Simulation summary

DFT (PBE) run on trigonal CaZn2Sb2 [P-3m1], at 3 GPa finished: density of states within about 0.2 eV of the Fermi energy = 0.036 states/eV per atom
DFT (LDA) run on tetragonal Al3Ag [P4/mmm] finished: density of states within about 0.2 eV of the Fermi energy = 0.336 states/eV per atom
DFT (LDA) run on NiAl5 [P4/mmm] finished: density of states within about 0.2 eV of the Fermi energy = 0.381 states/eV per atom
DFT (PBE) run on hexagonal VZrC2 [P-6m2], at the lattice parameters of VTaC2 finished: density of states within about 0.2 eV of the Fermi energy = 0.304 states/eV per atom, mean Fermi speed = 4.525 10⁵ m/s
DFT (r2SCAN) run on face-centered cubic Al, +2% strain applied along the [001] axis finished: density of states within about 0.2 eV of the Fermi energy = 0.360 states/eV per atom, mean Fermi speed = 15.12 10⁵ m/s, ħω_p (directional average) = 12.37 eV, basal-plane Drude plasma energy ħω_p = 12.26 eV, c-axis unscreened plasma energy = 12.59 eV, orientation-averaged ρλ product = 5.374 10⁻¹⁶ Ω m²; vs lab value: unstrained Al (Fm-3m): plasma energy 14.9 eV, plasma energy 12.5 eV (298 K, intraband Drude strength, optical), plasma energy 14.98 eV, product of resistivity and mean free path 7.6 10⁻¹⁶ Ω m² (single crystal, by Fuchs' model, residual resistivity against thickness)
DFT (LDA) run on full-Heusler TiRu2Al (remark: doubtful: the average over energy may be far from the value at the Fermi level itself, and can even change the other way) finished: density of states within about 0.2 eV of the Fermi energy = 0.887 states/eV per atom
DFT (PBEsol) run on cubic VH2 [Fm-3m], at the lattice parameters of NbH2 finished: density of states within about 0.2 eV of the Fermi energy = 0.652 states/eV per atom, mean Fermi speed = 2.659 10⁵ m/s, highest spin moment of any atom = 0.000 μ_B
DFT (LDA) run on α-ZrSi [Pnma] finished: density of states within about 0.2 eV of the Fermi energy = 0.267 states/eV per atom
DFT (PBE) run on hexagonal HfB2 finished: density of states within about 0.2 eV of the Fermi energy = 0.094 states/eV per atom, polycrystalline shear modulus in the Voigt-Reuss-Hill approximation = 245.5 GPa, Hill-averaged Young's modulus = 556.7 GPa, elastic stiffness constant C11 = 604.1 GPa, elastic stiffness constant C12 = 62.77 GPa, elastic stiffness constant C13 = 124.7 GPa; vs lab value: shear modulus 236 GPa (hexagonal, average shear modulus), Young's modulus 500 GPa (polycrystal)
DFT (r2SCAN) run on tetragonal NbTa2VC4 [P4/mmm] finished: density of states within about 0.2 eV of the Fermi energy = 0.440 states/eV per atom
rVV10 run on B2 ScMg [Pm-3m] finished: density of states within about 0.2 eV of the Fermi energy = 1.232 states/eV per atom, mean Fermi speed = 3.073 10⁵ m/s, ħω_p (directional average) = 4.255 eV, orientation-averaged ρλ product = 10.04 10⁻¹⁶ Ω m²
DFT (PBE) run on face-centered cubic Pd finished: density of states within about 0.2 eV of the Fermi energy = 2.106 states/eV per atom, mean Fermi speed = 2.935 10⁵ m/s, ħω_p (directional average) = 7.423 eV, orientation-averaged ρλ product = 4.140 10⁻¹⁶ Ω m²; vs lab value: plasma energy 6.5 eV (crystalline, Drude range up to 0.16 eV, damping 0.16 eV, optical)
WC run on face-centered cubic Rh finished: density of states within about 0.2 eV of the Fermi energy = 1.269 states/eV per atom, mean Fermi speed = 6.207 10⁵ m/s
DFT (PBE) run on fluorite-type CoSi2 [Fm-3m], at 10 GPa finished: density of states within about 0.2 eV of the Fermi energy = 0.329 states/eV per atom, mean Fermi speed = 7.648 10⁵ m/s
SCAN run on B2 RuHf [Pm-3m] finished: density of states within about 0.2 eV of the Fermi energy = 0.187 states/eV per atom, mean Fermi speed = 7.961 10⁵ m/s
DFT (LDA) run on TaNbP2 [P4/mmm] finished: density of states within about 0.2 eV of the Fermi energy = 0.678 states/eV per atom
DFT (r2SCAN) run on rhombohedral W4Mo [R-3m] finished: density of states within about 0.2 eV of the Fermi energy = 0.436 states/eV per atom, ħω_p (directional average) = 7.537 eV, basal-plane Drude plasma energy ħω_p = 7.536 eV, c-axis unscreened plasma energy = 7.538 eV, orientation-averaged ρλ product = 8.422 10⁻¹⁶ Ω m², basal-plane ρλ = 8.447 10⁻¹⁶ Ω m²
DFT (r2SCAN) run on cubic HfPd2In [Fm-3m] finished: density of states within about 0.2 eV of the Fermi energy = 0.544 states/eV per atom, mean Fermi speed = 4.851 10⁵ m/s
DFT (PBEsol) run on tetragonal Rb [I4/mmm] finished: density of states within about 0.2 eV of the Fermi energy = 0.884 states/eV per atom, mean Fermi speed = 7.350 10⁵ m/s, polycrystalline shear modulus in the Voigt-Reuss-Hill approximation = 0.96 GPa, Hill-averaged Young's modulus = 2.59 GPa, energy relative to bcc = -0.22 meV per atom, polycrystalline Poisson's ratio ν (Hill average) = 0.355; vs lab value: Rb (bcc (A2), Im-3m): shear modulus 0.912 GPa; Rb (bcc, Im-3m): Young's modulus 2.35 GPa (300 K, annealed), Poisson's ratio 0.292
LDA (VWN) run on rhombohedral CoNiSi4 [R-3m] finished: density of states within about 0.2 eV of the Fermi energy = 0.183 states/eV per atom
WC run on CuAg2Sn [Fm-3m] finished: density of states within about 0.2 eV of the Fermi energy = 0.214 states/eV per atom, mean Fermi speed = 11.95 10⁵ m/s
DFT (PBE) run on rock-salt ZrC, at 4 GPa finished: density of states within about 0.2 eV of the Fermi energy = 0.152 states/eV per atom, mean Fermi speed = 5.620 10⁵ m/s
DFT (r2SCAN) run on hcp Y, at 3 GPa finished: density of states within about 0.2 eV of the Fermi energy = 1.780 states/eV per atom, mean Fermi speed = 2.949 10⁵ m/s, ħω_p (directional average) = 4.192 eV, basal-plane Drude plasma energy ħω_p = 3.442 eV, c-axis unscreened plasma energy = 5.389 eV, orientation-averaged ρλ product = 10.25 10⁻¹⁶ Ω m²
DFT (PBEsol) run on orthorhombic AgTaW2 [Cmm2] finished: density of states within about 0.2 eV of the Fermi energy = 0.616 states/eV per atom, mean Fermi speed = 4.829 10⁵ m/s, ħω_p (directional average) = 5.482 eV, orientation-averaged ρλ product = 9.637 10⁻¹⁶ Ω m²
DFT (LDA) run on trigonal Hf2NbCN2 [P3m1], at the lattice parameters of Hf2ZrCN2 finished: density of states within about 0.2 eV of the Fermi energy = 0.307 states/eV per atom
AM05 run on L12 LuPd3 finished: density of states within about 0.2 eV of the Fermi energy = 0.645 states/eV per atom, mean Fermi speed = 3.864 10⁵ m/s
DFT (r2SCAN) run on bcc Ba, at 1.5 GPa finished: density of states within about 0.2 eV of the Fermi energy = 1.152 states/eV per atom, mean Fermi speed = 4.538 10⁵ m/s, ħω_p (directional average) = 3.442 eV, orientation-averaged ρλ product = 20.21 10⁻¹⁶ Ω m²
DFT (PBEsol) run on HfWRuC [P-6m2] finished: density of states within about 0.2 eV of the Fermi energy = 0.479 states/eV per atom, polycrystalline shear modulus in the Voigt-Reuss-Hill approximation = 119.3 GPa, Hill-averaged Young's modulus = 311.3 GPa, elastic stiffness constant C11 = 433.5 GPa, elastic stiffness constant C12 = 171.0 GPa, elastic stiffness constant C13 = 168.1 GPa
LDA (VWN) run on AlB2-type MgB2 [P6/mmm], uniaxial ε_[11-20] = -1.5%, ε⊥ = 0 finished: density of states within about 0.2 eV of the Fermi energy = 0.230 states/eV per atom, mean Fermi speed = 8.470 10⁵ m/s
DFT (PBEsol) run on AlB2-type VB2 [P6/mmm], at 15 GPa finished: density of states within about 0.2 eV of the Fermi energy = 0.365 states/eV per atom, mean Fermi speed = 5.364 10⁵ m/s, polycrystalline shear modulus in the Voigt-Reuss-Hill approximation = 289.9 GPa, Hill-averaged Young's modulus = 684.6 GPa, elastic stiffness constant C11 = 807.9 GPa, elastic stiffness constant C12 = 158.1 GPa; vs lab value: VB2 (P6/mmm) at ambient pressure: Young's modulus 510 GPa
WC run on D022 NbAl3 [I4/mmm] finished: density of states within about 0.2 eV of the Fermi energy = 0.133 states/eV per atom
DFT (PBEsol) run on NaAlSi [P4/nmm], -1% biaxial strain in the (001) plane finished: density of states within about 0.2 eV of the Fermi energy = 0.155 states/eV per atom, ħω_p (directional average) = 1.861 eV, basal-plane Drude plasma energy ħω_p = 2.259 eV, c-axis unscreened plasma energy = 0.423 eV, orientation-averaged ρλ product = 61.03 10⁻¹⁶ Ω m², basal-plane ρλ = 42.66 10⁻¹⁶ Ω m²